Calculated properties

In experiments on Re3As7 (Im-3m), the volume is 16.54 Å³/atom (diffraction).
Q: What does r2SCAN give for Re3As7 (Im-3m)?
A: The volume per atom is 17.0 Å3/atom.

Q: What does PBE give for LaPd5Al2 (I4/mmm)?
A: The volume per atom is 16.9 Å3/atom.

Task: estimate the r²SCAN+rVV10 result for VOF (P4_12_12).
Answer: volume per atom 10.8 Å3/atom

As measured, IrTe2 (C2) has a volume of 23.77 Å³/atom (100 K, diffraction).
Task: estimate the r2SCAN result for IrTe2 (Pa-3).
Answer: volume per atom 22.9 Å3/atom